- HgIBr (mercury(II) bromide iodide) (I4₁md, #109): r2SCAN+D4 volume 38.7 A^3/atom
- K2AgAsSe4 (Fddd): r2SCAN+rVV10 total magnetic moment per atom 0.00 μB per atom
- LiV4O5 (I4/m): r2SCAN+U maximum on-site magnetic moment 2.00 μ_B, μ_0M_s 0.00 T, abs(P(E_F)) 0.0 %, min(E_non-FM) − E_FM -234.3 meV per magnetic atom
- MnAsO4 (C2/c): r2SCAN+U volume 11.2 A^3/atom [experimental value: MnAsO4 (P21/c): volume 11.89 Å³/atom (293 K, diffraction)]
- cubic Rb₂KScF₆: r2SCAN meta-GGA density ρ 3.34 g/cc, energy relative to competing phases 10 meV/atom, energy of cohesion 4.72 eV atom⁻¹
- K₃Au₄Te₄ (P6̄m2, #187): r2SCAN meta-GGA density ρ 6.22 g/cc, energy relative to competing phases 41 meV/atom, N(E_F) 0.14 per eV per atom
- baddeleyite-type hafnia: GGA-PBE volume 11.8 A^3/atom [experimental value: volume 11.53 Å³/atom (diffraction)]
- LuYAu (Pnma): r2SCAN meta-GGA computed band-gap energy 0.00 eV
- InSe (indium monoselenide) (C2/m, #12): HSE06 hybrid DFT computed smallest direct gap 1.63 eV [experimental value: InSe (layered): smallest direct gap 1.42 eV (optical)]
- Tl₂SeO₄ (thallium(I) selenate) (C2, #5): r2SCAN+rVV10 B_0 33 GPa
- Ba₃Nb₄O₁₃ (I4/mmm, #139): r2SCAN meta-GGA volume 14.1 A^3/atom
- K₂Ca₂CuO₂(CO₃)₂ (Ccce, #68): r2SCAN meta-GGA ΔH_f -2.12 eV atom⁻¹
- Th₂NbVS₆ (P2₁/c, #14): r2SCAN meta-GGA B_0 93 GPa
- LaGdCuO₄ (Cmcm, #63): r2SCAN meta-GGA volume 13.6 A^3/atom
- ScVO3 (P63mc): r2SCAN+U+rVV10 density ρ 4.26 g/cc, energy relative to competing phases 112 meV/atom
- Sr₂RhNbO₆ (P2₁/c, #14): GGA-PBE volume 12.8 A^3/atom